ErPdSb in F-43m / HSE06 (remark: 4f levels left out) / calculated least direct gap 1.32 eV / calculated band gap with spin-orbit coupling 0.36 eV [experiment: band gap 0.28 eV (polycrystal, Arrhenius slope of high-temperature resistivity)]
Cd5TeSe4 in I-4, no. 82 / HSE06 / calculated least direct gap 1.45 eV [experiment: CdSe0.8Te0.2 (alloy, P63mc): band gap 1.56 eV (film, optical absorption)]
V3Ca5O12 in P212121, no. 19 / r2SCAN+U / calculated least direct gap 0.57 eV
Ga2GeSe in I-42d, no. 122 / HSE06 / calculated least direct gap 1.20 eV